[MACE-MPA-0 (machine-learned potential)] indium gallium aluminum phosphide (InGa₄AlP₆) (space group P3m1): average volume per atom = 21.9 Å3/atom
[HSE06@PBE] C1 F1 K1 O3 Sr1 (space group P6̄m2), [0001] axis strained uniaxially by +1.5%: calculated bandgap energy = 5.94 eV; vs measured: unstrained C1 F1 K1 O3 Sr1 (P-6m2): optical gap = 6.36 eV (single crystal, UV transmission cut-off wavelength)